First-principles data

Ti3ZrO8 (P-4m2, no. 115), neutral Ti monovacancy (V(Ti)) (site 2 of 2), 48-atom cell, from the pure elements | DFT-r2SCAN | defect formation energy: 16.78 eV
Mg2BiO4 (I41/amd), neutral C interstitial, 28-atom cell | r2SCAN+SOC | density of states within about 0.4 eV of the Fermi level: 0.000 states/eV per atom
RhAl8 (I4/mmm) | SCAN+rVV10 (remark: doubtful: it includes the strain energy of another functional's geometry) | energy of formation: -0.27 eV per atom
KRbCo4Se4 (Cmmm) | DFT-HSE06 (remark: doubtful) | energy of mixing from RbCo2Se2 and KCo2Se2 in the I4/mmm structure: 1.636 meV/atom
Ga2CuAsTe2, (100) slab, about 10 Å thick (on the ordered crystal's own axes), with P for the outermost As | DFT-PBEsol | mean distance to the nearest neighbour: 2.470 Å | height between the outermost atoms: 8.865 Å | distance from a replaced site to the nearest atom of the rest of the film: 2.364 Å
Co2PtNi2 (C2/m), (001) surface, 8.1 Å film | EAM (force field) | surface energy: 2.48 J/m²
NaCN (Pnma, no. 62) | PET-OMat-S+D3(BJ) (machine-learned potential) (remark: doubtful: it relaxed to a cell whose proportions differ from the given one's by over 8%) | energy of formation: -0.23 eV per atom [experiment: NaCN (Fm-3m): formation enthalpy -89.79 kJ/mol (298 K)]
NiIrSr2O6(100) (I4/m, no. 87), 8.2 Å film | r2SCAN+rVV10 | work function: 5.06 eV
Hg6CdTe7 (Cm, no. 8), I atom occupying a Te lattice site (I(Te)) (site 2 of 7), 1 in 21 | DFT-HSE06 | calculated gap between filled and empty levels: 0.000 eV
NbMo5 (C2/m), (010) surface, 8.9 Å film | DFT-PBEsol | work function: 4.63 eV
stannite CdCu2GeSe4, Sb atom occupying a Ge lattice site (Sb(Ge)), 1 in 4 | r2SCAN+rVV10 (remark: doubtful: it includes the strain energy of another functional's geometry) | substitution energy: 1.13 eV
quaternary Heusler SnCoRhMn | DFT-PBEsol | net moment: 1.25 μB per atom [experiment: saturation moment per atom 1.208 μB (5 K, SQUID magnetometry)]
TaNb7P8 (Cmm2), neutral Ta-on-Nb antisite (site 3 of 4), 32-atom cell, from the pure elements | DFT-r2SCAN | defect formation energy: 0.16 eV
NiMnS4 (C2/m, no. 12) | PBEsol+DMFT | largest lasting moment of a d shell in the paramagnet: 2.672 μB | largest instantaneous moment of a d shell: 3.004 μB
Ni14MoV (Imm2, no. 44) | DFT-r2SCAN | density: 9.294 g/cm³ | mean distance to the nearest neighbour: 2.460 Å | lattice constant a: 4.978 Å | lattice constant b: 8.065 Å | lattice constant c: 8.621 Å | mean distance from V to its 12 nearest neighbours: 2.476 Å
GeSeTe (I2_12_12_1, no. 24) | DFT-PBEsol | median energy of the optical transitions: 3.269 eV
ZnSnSSe (P3m1, no. 156), 2D form, 3 layers | GLLB-SC | calculated smallest direct gap: 2.076 eV
Pd2Co(100) (C2/m, no. 12), 9.7 Å film | DFT-PBEsol | net moment: 0.88 μB per atom
LiCl(110) (P4_2/mnm, no. 136), 11.6 Å film | DFT (LDA) | electron affinity: 2.24 eV
ZnPd2Ti (I4/mmm, no. 139) | PET-MAD-S 1.6 (machine-learned potential) | elastic constant C44: 82.72 GPa | Poisson's ratio (Hill average): 0.311
CuLaCaSSe2 (Cmcm, no. 63), neutral S monovacancy (V(S)), 36-atom cell, from the pure elements | r2SCAN+rVV10+SOC (remark: doubtful: it includes the strain energy of another functional's geometry) | defect formation energy: 4.83 eV
Sn2FeMn3F12 (C2, no. 5) | PBEsol+DMFT | largest lasting moment of a d shell in the paramagnet: 4.913 μB | largest instantaneous moment of a d shell: 4.921 μB
NiPdTe(010) (Pnma, no. 62), 5.6 Å film | r2SCAN+rVV10 | work function: 4.70 eV
SnS (P2_12_12_1, no. 19) | DFT-HSE06 | calculated band gap: 1.62 eV [experiment: SnS (orthorhombic, Pnma): band gap 1.08 eV (single crystal, 300 K, indirect, optical absorption)]
CoNi2Al2, (001) film, about 7 Å thick (on the ordered crystal's own axes), with Cu for the outermost Ni | DFT-PBEsol | mean distance to the nearest neighbour: 2.478 Å | height between the outermost atoms: 6.010 Å | distance from a replaced site to the nearest atom of the rest of the film: 2.513 Å
L12 Cu3Pd | DFT-r2SCAN | energy of formation: -0.10 eV per atom
AgScLa2 (P4mm, no. 99) | DFT-PBEsol | volume: 26.7 Å³ per atom
CaIr2SiGe (I4mm) | DFT-r2SCAN | lattice constant a: 4.127 Å | lattice constant c: 10.17 Å | density: 10.07 g/cm³ | mean distance to the nearest neighbour: 2.550 Å | shortest distance between two atoms: 2.371 Å
SnSi4C (Imm2, no. 44) | DFT-PBEsol | density of states within about 0.4 eV of the Fermi level: 0.248 states/eV per atom
Zn5Cd3S4Te4 (P3m1, no. 156), Bi atom occupying a Te lattice site (Bi(Te)) (site 4 of 4), 1 in 12 | SevenNet-0 (machine-learned potential) | substitution energy: 1.10 eV
FeCoNi3 (Cmcm), (001) surface, 5.2 Å film | DFT-r2SCAN | surface energy: 2.58 J/m²
HgCu2GeSSe3 (Cm, no. 8) | PET-MAD-S 1.6 (machine-learned potential) | energy of formation: -0.32 eV per atom